First-principles data

gallium mononitride
functional: DFT-PBEsol
volume: 11.4 Å³ per atom
experiment: volume = 11.52 Å³/atom (diffraction)

trigonal Pb₂MgSe₂Te (P3̄m1, No. 164), +2.4% uniaxial strain along [0001], other dimensions held
functional: DFT-PBE
hole mass (harmonic mean over directions): 0.235 m_e
energy relative to the unstrained cell: 3.565 meV/atom
uniaxial stress, positive in tension: 1.760 GPa

TlCu4Se3 (P4/mmm)
functional: DFT (r2SCAN)
formation energy: -0.25 eV per atom

hexagonal MoRuSi (P6̄2m, No. 189)
functional: DFT-PBE
formation energy: -0.34 eV per atom

trigonal Hf₃V₂Se₁₀ (P3̄m1, No. 164), +1.5% biaxial strain in the (0001) plane
functional: PBE+D3(BJ)
spin polarisation near the Fermi level: 65.64 %
mean in-plane stress, positive in tension: 1.875 GPa

magnesium monoxide, -0.8% biaxial strain in the (001) plane
functional: GW (G₀W₀@LDA)
calculated smallest direct gap: 7.298 eV
experiment: unstrained MgO (rock-salt, Fm-3m): band gap = 7.8 eV (approximate)

TaNb2C3 (Immm), -2% biaxial strain in the (001) plane
functional: DFT (LDA)
lattice constant a: 3.065 Å
lattice constant b: 4.333 Å
lattice constant c: 9.512 Å
density: 10.59 g/cm³
mean distance to the nearest neighbour: 2.167 Å
shortest distance from Ta to its first shell of neighbours: 2.167 Å

trigonal Mg₂Cd₃Zn₃O₈ (P3m1, No. 156), +2.4% uniaxial strain along [0001]
functional: DFT (LDA)
electron effective mass: 0.13 electron masses

gamma-TiCu (P4/nmm, No. 129)
functional: DFT-PBE
volume: 14.5 Å³ per atom
experiment: volume = 14.22 Å³/atom (diffraction)

hexagonal NbSnS₂Se₂ (P6̄m2, No. 187), at 6 GPa
functional: DFT (LDA)
remark: doubtful
density of states at the Fermi level: 0.435 states/eV per atom

tetragonal SrCaRuO₄ (I4mm, No. 107)
functional: DFT (r2SCAN)
density of states within about 0.2 eV of the Fermi level: 0.458 states/eV per atom

cubic SrZrO3 (Pm-3m)
functional: TPSS
remark: doubtful
hole mass (harmonic mean over directions): 1.254 m_e

hexagonal MoSSe (P6̄m2, No. 187)
functional: HSE06@PBE
calculated smallest direct gap: 1.425 eV

SnSiO4 (I41/amd)
functional: rigid-ion Morse (force field)
volume: 10.7 Å³ per atom

TiSnS₄, 2D sheet, +3% biaxial strain in its plane
functional: DFT-PBE
calculated smallest direct gap: 0.664 eV

monoclinic TiVO₄ (P2₁/c, No. 14), -1.5% biaxial strain in the (001) plane, other dimensions held
functional: DFT (LDA)
density of states within about 0.4 eV of the Fermi level: 0.432 states/eV per atom
spin polarisation near the Fermi level: 84.50 %
largest spin moment on one atom: 1.020 μB

YInTe₂Cl₂, 2D sheet
functional: GLLB-SC
electron effective mass: 0.88 electron masses

famatinite Cu₃SbS₄ (I4̄2m, No. 121), +1.5% biaxial strain in the (001) plane
functional: DFT (r2SCAN)
energy relative to the unstrained cell: 2.129 meV/atom
mean in-plane stress, positive in tension: 1.213 GPa

CuPt-ordered Ga₂PAs (R3m, No. 160), on the lattice of Al2PAs
functional: DFT-PBEsol
lowest optical phonon at the zone centre (negative if imaginary): 69.53 cm⁻¹

rhombohedral Li₂TaNbO₆ (R3̄, No. 148), at 6 GPa
functional: HSE06@PBE
calculated band gap: 4.85 eV

trigonal Al₇Ge₂Si₇ (P3m1, No. 156), on the lattice of Sn7Ge2Si7
functional: DFT (r2SCAN)
mean distance to the nearest neighbour: 2.499 Å
mean distance from the Al site to its 4 nearest neighbours: 2.687 Å

SrCaC2O6 (Pmc21), +2.25% biaxial strain in the (001) plane
functional: r2SCAN+D4
electron effective mass: 1.13 electron masses

zinc monoxide, -3% biaxial strain in the (0001) plane
functional: WC
lowest optical phonon at the zone centre (negative if imaginary): 104.9 cm⁻¹

VNbO4 (Cmmm), -4.5% uniaxial strain along [100]
functional: DFT-PBE
magnetic moment: 0.32 μB per atom